Sr2MnZnO2SeS (P3m1, trigonal)
functional: Hartree-Fock
maximum spin magnetic moment on a single atom: 4.702 μ_B

magnesium vanadium oxide (MgV2O5) (Cmcm, orthorhombic), +3.38% shear deformation between [001] and [100]
functional: PBEsol+SOC
maximum spin magnetic moment on a single atom: 0.985 μ_B
maximum absolute local orbital moment: 0.027 μ_B

Tl2MnSnTe4 (I-42m)
functional: SOGGA
maximum spin magnetic moment on a single atom: 4.189 μ_B

cesium nickel rhodium chloride (CsNiRhCl6) (P-31m, trigonal), +4.5% shear deformation between [11-20] and [1-100]
functional: BEEF-vdW
maximum spin magnetic moment on a single atom: 1.263 μ_B

Cr-Ni compound CrNi (Pm-3m, cubic)
functional: PBEsol+SOC
maximum spin magnetic moment on a single atom: 2.397 μ_B
maximum absolute local orbital moment: 0.009 μ_B

strontium manganese tantalum oxide (Sr2MnTaO6) (Fm-3m, cubic)
functional: HSE12
maximum spin magnetic moment on a single atom: 3.802 μ_B

potassium rubidium manganese fluoride (KRbMnF5) (Pmmm, orthorhombic)
functional: CAM-B3LYP
maximum spin magnetic moment on a single atom: 3.734 μ_B

nickel oxide (R-3m, rhombohedral)
functional: r2SCAN meta-GGA
maximum spin magnetic moment on a single atom: 1.556 μ_B
measured: ordered moment 2 μB (rhombohedral, for Ni, neutron diffraction)

Nd-Ni-Cu compound NdNi4Cu (Cmmm, orthorhombic), (001) plane strained biaxially by +1.5%, remaining dimensions unchanged
functional: DFT (PBEsol)
maximum spin magnetic moment on a single atom: 2.949 μ_B
average in-plane stress (tensile positive): 4.804 GPa

MnSe (P63mc)
functional: WC
remark: not the ground state
maximum spin magnetic moment on a single atom: 4.291 μ_B

Gd2CN2O2 (P-3m1, trigonal), (0001) plane strained biaxially by +1.5%, remaining dimensions unchanged
functional: DD-RSH-CAM
maximum spin magnetic moment on a single atom: 6.988 μ_B

murdochite-type Mg6MnO8, +1% uniaxial strain parallel to [001]
functional: DFT-LDA
maximum spin magnetic moment on a single atom: 2.657 μ_B

hexagonal Gd2O3 (P-3m1), +0.5% biaxial strain in the (10-10) plane
functional: SOGGA11
maximum spin magnetic moment on a single atom: 6.780 μ_B
ΔE vs. the undeformed cell: 0.055 meV atom⁻¹
average in-plane stress (tensile positive): 0.361 GPa

sodium iron bismuth oxide (NaFe2BiO6) (R3, rhombohedral), magnetic ordering: ferromagnetic
functional: LAK
maximum spin magnetic moment on a single atom: 3.803 μ_B

LiFeBr2I2 (C2, monoclinic), -1.5% equibiaxial strain in (001)
functional: PBEsol+SOC
maximum spin magnetic moment on a single atom: 3.583 μ_B
maximum absolute local orbital moment: 0.099 μ_B

CoLa2MnO6 (R-3)
functional: r2SCAN meta-GGA
maximum spin magnetic moment on a single atom: 2.753 μ_B

strontium manganese tungsten oxide (Sr2MnWO6) (P21/c, monoclinic), +2.4% equibiaxial strain in (100)
functional: r2SCAN meta-GGA
remark: not the ground state
maximum spin magnetic moment on a single atom: 4.356 μ_B
ΔE vs. the undeformed cell: 10.89 meV atom⁻¹
average in-plane stress (tensile positive): 5.538 GPa
measured: unstrained Sr2MnWO6 (P21/c): ordered moment 4.54 μB (for Mn, 2.4 K, neutron powder diffraction)

uranium nickel antimonide (UNiSb) (P63/mmc, hexagonal)
functional: PBEsol+SOC
maximum spin magnetic moment on a single atom: 1.622 μ_B
maximum absolute local orbital moment: 0.470 μ_B

NiCl3 (R-3c)
functional: HSE06 hybrid DFT
maximum spin magnetic moment on a single atom: 1.220 μ_B

vanadium monoxide (I-4m2, tetragonal)
functional: DFT (PBEsol)
maximum spin magnetic moment on a single atom: 1.376 μ_B

ErSeI (Pmmn, orthorhombic), -0.5% equibiaxial strain in (001)
functional: HSE06+D3(BJ)
remark: not the ground state
maximum spin magnetic moment on a single atom: 2.999 μ_B

iron germanide (Fe3Ge2) (R-3m, rhombohedral), two-up, one-down spin sequence
functional: DFT (PBEsol)
remark: doubtful
maximum spin magnetic moment on a single atom: 1.681 μ_B
energy relative to the FM-initialized state: 189.2 meV per Fe atom
spin polarization P close to the Fermi level: 6.28 %

Sr2CoZnO2S2 (P3m1)
functional: PBEsol+SOC
maximum spin magnetic moment on a single atom: 2.342 μ_B
maximum absolute local orbital moment: 0.155 μ_B

RuCo3GeSi3 (R3, rhombohedral), (0001) plane strained biaxially by -3%, remaining dimensions unchanged
functional: AM05
remark: doubtful: the smearing may have much effect on the result
maximum spin magnetic moment on a single atom: 0.000 μ_B